DFT results

With DFT (PBEsol), we obtain for Ta$_{4}$V$_{4}$Al$_{3}$Sn [P2/m, no. 10] a v$_{L}$ (polycrystal) of 5.618 km s⁻¹, a transverse sound velocity v$_{t}$ of the polycrystalline aggregate of 3.161 km s⁻¹ and a Debye temperature Θ$_{D}$ from the average sound velocity of 419.1 K.

With rVV10, we obtain for CaAu$_{2}$F$_{8}$ [C2/m, no. 12] an atomic volume of 16 Å³ per atom.

With r2SCAN+D3(BJ), we obtain for Nb$_{2}$TiSnS$_{8}$ [P$\bar{1}$, no. 2] (+3% [001] uniaxial strain) a DOS near E$_{F}$ (about ±0.4 eV) of 0.414 states/eV per atom, a total energy per atom referenced to zero strain of 6.888 meV per atom and a uniaxial normal stress (compression negative) of 3.514 GPa.

With B3LYP, we obtain for AlB$_{2}$N$_{3}$ [Cmc2$_{1}$, no. 36] ((001) biaxial strain, ε = +2%) a calculated E$_{g}$^dir of 6.278 eV.

With GW (G0W0 from PBEsol), we obtain for Sn2O3 [C2/m] (-1% biaxial strain in the (001) plane) a calculated E$_{g}$^dir of 2.845 eV.

Calculations on LaPt2CuSi2 [P-3m1] with MACE-MPA-0 (machine-learned potential) yield a stiffness matrix element C44 of 28.51 GPa, an isotropic Poisson ratio (VRH) of 0.403, a v$_{L}$ (polycrystal) of 3.970 km s⁻¹, a transverse sound velocity v$_{t}$ of the polycrystalline aggregate of 1.601 km s⁻¹ and a Debye temperature Θ$_{D}$ from the average sound velocity of 206.4 K.

With r2SCAN+rVV10, we obtain for SnTeH$_{2}$ [R$\bar{3}$m, no. 166] a calculated band-gap energy of 0.0 eV.

With r2SCAN+SOC, we obtain for C3Si [Pmma] an atomic volume of 8 Å³ per atom.

Calculations on Ga$_{2}$B$_{2}$P$_{3}$Sb [R3m, no. 160] with DFT (PBEsol) yield a calculated band-gap energy of 0.5 eV.

With hybrid DFT (HSE06), we obtain for ZnCd$_{5}$Se$_{2}$Te$_{4}$ [P3m1, no. 156] a calculated E$_{g}$^dir of 1.137 eV.

With PBEsol+U, we obtain for CeOBr [P4/nmm, no. 129] a magnetic moment of 0.3 μ_B/atom.

With PBEsol+U, we obtain for Ag$_{3}$CuCl$_{4}$ [I$\bar{4}$2m, no. 121] ((100) biaxial strain, ε = +2.4%) a calculated E$_{g}$^dir of 1.022 eV.

Calculations on Cs$_{3}$Ag$_{2}$I [P4/mmm, no. 123] with hybrid DFT (HSE06) yield an enthalpy of formation of -0.5 eV/atom.

With DFT (LDA), we obtain for NaCdP [P$\bar{6}$m2, no. 187] (remark: without LO-TO splitting) a maximum zone-center phonon frequency (no LO-TO splitting) of 319 cm⁻¹.

Calculations on 2H-WSe$_{2}$ [P6$_{3}$/mmc, no. 194] with rev-vdW-DF2 yield an atomic volume of 21 Å³ per atom. In experiments on it, the volume is 20.15 Å³/atom (diffraction).

Calculations on CdHgZn2O4 [R3m] with B1WC yield a calculated band-gap energy of 0.3 eV.

With hybrid DFT (HSE06), we obtain for K$_{2}$TiRuC$_{6}$ [Fm$\bar{3}$m, no. 225] (remark: without LO-TO splitting) a maximum zone-center phonon frequency (no LO-TO splitting) of 783 cm⁻¹.

With DFT (PBEsol), we obtain for TiRhCuSn [F$\bar{4}$3m, no. 216] a lowest ω$_{opt}$(Γ) (< 0 if imaginary) of 108.4 cm⁻¹.

With DFT (PBEsol), we obtain for ZnSnSeO$_{6}$ [P312, no. 149] a bulk modulus B$_{0}$ of 137 GPa.

Calculations on AuAg [P-3m1] with optPBE-vdW yield an atomic volume of 18 Å³ per atom.

With DFT (PBEsol), we obtain for Cd2SnGeP4 [I-4] an atomic volume of 24 Å³ per atom.

Calculations on PbB$_{2}$SnO$_{6}$ [R$\bar{3}$, no. 148] with MACE-MPA-0 (machine-learned potential) (remark: without LO-TO splitting) yield a maximum zone-center phonon frequency (no LO-TO splitting) of 1156 cm⁻¹.

With hybrid DFT (HSE06), we obtain for In2AlPAs2 [P3m1] a calculated band-gap energy of 1.3 eV.

With DFT (PBEsol), we obtain for Cs2HgSe2 [I4/mmm] a polarization-averaged long-wavelength refractive index of 1.882.

With DFT (PBEsol), we obtain for Ag$_{2}$AlAsS$_{4}$ [P1, no. 1] ((001) biaxial strain, ε = +2.4%) a calculated E$_{g}$^dir of 1.280 eV.

Calculations on Ti$_{3}$Al$_{5}$ [P4/mmm, no. 123] with DFT (r2SCAN) yield an atomic volume of 16 Å³ per atom.

Calculations on NaLiCuPS4 [I-4] with HSE06+BSE yield a binding energy E$_{bind}$ of the lowest momentum-direct exciton of 0.553 eV, an excitation energy of the lowest-lying bright excitonic state of 2.979 eV and a refractive index n at 589 nm with electron-hole interaction of 2.449.

With DFT (PBEsol), we obtain for Cu2ZnSnSe3Te [Cm] (-2.4% biaxial strain in the (001) plane) (remark: without LO-TO splitting) a maximum zone-center phonon frequency (no LO-TO splitting) of 226 cm⁻¹.

With DFT (PBEsol), we obtain for Zn$_{2}$SSe [P$\bar{4}$m2, no. 115] (pressure: 4.5 GPa) (remark: doubtful: the pseudopotential, basis or grid may have caused an error) a lowest ω$_{opt}$(Γ) (< 0 if imaginary) of 53.23 cm⁻¹.

Calculations on YNb$_{2}$Ge$_{2}$ [I4/mmm, no. 139] with DFT (LDA) (remark: without LO-TO splitting) yield a maximum zone-center phonon frequency (no LO-TO splitting) of 290 cm⁻¹.

Calculations on Ag$_{4}$AuSn [C2, no. 5] ([001] axis strained by -3.6%, remaining dimensions unchanged) with BEEF-vdW (remark: doubtful) yield a total energy per atom referenced to zero strain of 10.20 meV per atom.

With PET-OMAD-S (machine-learned potential), we obtain for Zr$_{4}$Bi$_{3}$AsSe$_{4}$ [Cm, no. 8] a Hill shear modulus of 31.08 GPa, a Hill-averaged Young's modulus of 81.71 GPa, a highest Γ-point phonon frequency of the simulation cell of 224.1 cm⁻¹, a mixing enthalpy with respect to Immm ZrAsSe and Immm ZrBiSe of 5.945 meV per atom, an isotropic Poisson ratio (VRH) of 0.314 and a v$_{L}$ (polycrystal) of 3.717 km s⁻¹.